{"compound": "Hf2TiS3Se3", "system": "2D form, strained +1% along both in-plane axes", "method": "hybrid DFT (HSE06)", "calculated minimum direct band gap [eV]": 1.625}
{"compound": "Ru6GeSi", "space_group": "R-3m, no. 166", "method": "LAK", "remark": "doubtful: it includes the strain energy of another functional's geometry", "ΔHf [eV per atom]": 0.1}
{"compound": "ZnSnO2", "space_group": "P21/m", "system": "at 9 GPa", "method": "PBE+D3(BJ)", "cell length a [Å]": 4.620, "unit-cell parameter b [Å]": 3.253, "unit cell dimension c [Å]": 7.104, "volumetric mass density [g/cm3]": 6.759, "mean nearest-neighbor separation [Å]": 2.034, "average distance from the Zn site to its 4 nearest neighbors [Å]": 2.035}
{"compound": "HgPbO3 (mercury lead oxide)", "space_group": "R32, no. 155", "method": "PBE+D3", "ΔHf [eV per atom]": -0.6}
{"compound": "Ag2PdAl", "space_group": "P3m1", "system": "at 2.5 GPa", "method": "DFT (r2SCAN)", "near-Fermi-level density of states (DOS, window half-width ≈ 0.2 eV) [states/eV per atom]": 0.301}
{"compound": "In2SeS", "system": "2D form", "method": "PBE+D3(BJ)", "CBM effective mass [m_e]": 0.21}
{"compound": "InGaAsSb", "space_group": "Pmm2, no. 25", "method": "rev-vdW-DF2", "remark": "without LO-TO splitting", "highest-frequency Γ mode without LO–TO splitting [cm-1]": 232}
{"compound": "In", "space_group": "I4/mmm, no. 139", "system": "at a pressure of 8 GPa", "method": "DFT (PBEsol)", "near-Fermi-level density of states (DOS, window half-width ≈ 0.2 eV) [states/eV per atom]": 0.412, "average band velocity magnitude at EF [10⁵ m/s]": 15.95, "free-carrier plasma energy averaged over all directions [eV]": 11.31, "ħω_p,ab [eV]": 11.10, "c-axis Drude plasma frequency [eV]": 11.73, "ρ × λ (directional average) [10⁻¹⁶ Ω m²]": 6.546, "lab value": "In (I4/mmm) at ambient pressure: plasma energy = 10.9 eV (unrestricted Drude plus two-Lorentz fit)"}
{"compound": "Ta3Nb2N5", "space_group": "Amm2", "system": "-0.5% biaxial strain in the (001) plane", "method": "optB88-vdW", "near-Fermi-level density of states (DOS, window half-width ≈ 0.2 eV) [states/eV per atom]": 0.064}
{"compound": "Sr3Zr2SnO9 (strontium zirconium tin oxide)", "space_group": "P4/mmm, no. 123", "system": "at a pressure of 3 GPa", "method": "DFT (r2SCAN)", "cell length a [Å]": 4.107, "unit cell dimension c [Å]": 12.26, "volumetric mass density [g/cm3]": 5.686, "mean nearest-neighbor separation [Å]": 2.208, "average distance from the Sr site to its 12 nearest neighbors [Å]": 2.899}
{"compound": "BiSb3S2Te4", "space_group": "R3m, no. 160", "system": "(001) in-plane biaxial strain of +2.4%", "method": "PBE+D3(BJ)", "strain-induced change in total energy [meV/atom]": 7.854, "mean in-plane stress σ∥ (positive = tensile) [GPa]": 1.738}
{"compound": "AgAlSeS", "space_group": "I212121, no. 24", "method": "vdW-DF-cx", "mh* (harmonic average over directions) [m_e]": 0.999}
{"compound": "Sc3InN4 (scandium indium nitride)", "space_group": "C2/m, no. 12", "system": "(001) in-plane biaxial strain of -1%", "method": "DFT (PBE)", "mh* (harmonic average over directions) [m_e]": 0.604, "strain-induced change in total energy [meV/atom]": 3.083, "mean in-plane stress σ∥ (positive = tensile) [GPa]": -4.031}
{"compound": "SrPbZrNbO6", "space_group": "I-4, no. 82", "method": "DFT (PBEsol)", "volumetric mass density [g/cm3]": 7.106, "mean nearest-neighbor separation [Å]": 2.147, "cell length a [Å]": 5.713, "unit cell dimension c [Å]": 8.234, "average distance from the Nb site to its 6 nearest neighbors [Å]": 2.015}
{"compound": "GaAlNP", "space_group": "R3m, no. 160", "method": "PET-OMat-S (machine-learned potential)", "ΔHf [eV per atom]": -0.5}
{"compound": "zinc blende BAs", "method": "DFT (PBE)", "volumetric mass density [g/cm3]": 5.096, "mean nearest-neighbor separation [Å]": 2.086, "cell length a [Å]": 4.816, "average distance from the B site to its 4 nearest neighbors [Å]": 2.086, "lab value": "density = 5.22 g/cm³, a = 4.778 Å (zinc blende)"}
{"compound": "BiSb (bismuth antimonide)", "space_group": "P63mc, no. 186", "method": "DFT (PBEsol)", "volume per atom [Å3/atom]": 40}
{"compound": "BiNiO3", "space_group": "R3c", "system": "spins alternating (0001) planes", "method": "DFT-LDA", "volume per atom [Å3/atom]": 11}
{"compound": "ZrHfO4 (zirconium hafnium oxide)", "space_group": "I-4m2, no. 119", "method": "DFT (PBE)", "CBM effective mass [m_e]": 0.66}
{"compound": "Cd4Se3S", "space_group": "Pm-3m, no. 221", "system": "+2% biaxial strain in (001), no Poisson relaxation", "method": "DFT-LDA", "remark": "doubtful", "near-Fermi-level density of states (DOS, window half-width ≈ 0.2 eV) [states/eV per atom]": 0.197}
{"compound": "GeSi7", "space_group": "P-4m2", "method": "GW (G0W0 from PBE)", "calculated Eg [eV]": 1.0}
{"compound": "KLaTi2O6 (potassium lanthanum titanium oxide)", "space_group": "Amm2, no. 38", "method": "DFT-LDA", "remark": "doubtful: it includes the strain energy of another functional's geometry", "ΔHf [eV per atom]": -3.4}
{"compound": "w-BN", "space_group": "P63mc", "system": "-2% uniaxial strain along [11-20]", "method": "DFT (PBEsol)", "total (electronic + ionic) dielectric constant": 7, "lab value": "unstrained BN (hexagonal, P63/mmc): static permittivity = 4.15 (ceramic, 298 K, hot-pressed, 100 Hz to 100 MHz)"}
{"compound": "double perovskite Ba2ZnMoO6", "system": "at a pressure of 4 GPa", "method": "DFT (PBEsol)", "total (electronic + ionic) dielectric constant": 32}
{"compound": "V2RuCoSi2", "space_group": "R-3m", "system": "-0.5% biaxial strain in the (0001) plane", "method": "SevenNet-0 (machine-learned potential)", "volume per atom [Å3/atom]": 15}
{"compound": "CdP2", "space_group": "I4122", "method": "PBEsol+D3(BJ)", "volume per atom [Å3/atom]": 21, "lab value": "CdP2 (Pna21): volume = 23.07 Å³/atom (diffraction)"}
{"compound": "Li3CrB2O6", "space_group": "P21/c, no. 14", "method": "PBE+U", "volume per atom [Å3/atom]": 9}
{"compound": "BiTaO4 (bismuth tantalum oxide)", "space_group": "I41/a, no. 88", "system": "in the BiVO4 lattice", "method": "DFT (PBE)", "CBM effective mass [m_e]": 1.05}
{"compound": "LiBeAs (lithium beryllium arsenide)", "space_group": "P4/nmm, no. 129", "system": "(110) in-plane biaxial strain of +2.25%", "method": "PBE+D3", "volume per atom [Å3/atom]": 14, "lab value": "unstrained LiBeAs (P4/nmm): volume = 14.57 Å³/atom (diffraction)"}
{"compound": "Ni2ReSn intermetallic", "space_group": "Fm-3m, no. 225", "method": "DFT (PBEsol)", "remark": "without LO-TO splitting", "highest-frequency Γ mode without LO–TO splitting [cm-1]": 194}
{"compound": "Mg2Zn2TeSe3", "space_group": "Fmm2, no. 42", "system": "(001) in-plane biaxial strain of +0.75%", "method": "HSE06@PBE", "calculated Eg [eV]": 2.4}
{"compound": "InGaSe2 (indium gallium selenide)", "system": "2D form, strained +1.5% along both in-plane axes", "method": "DFT (r2SCAN)", "strain-induced change in total energy [meV/atom]": 4.156, "avg. in-plane σ2D (tension > 0) [N/m]": 1.259}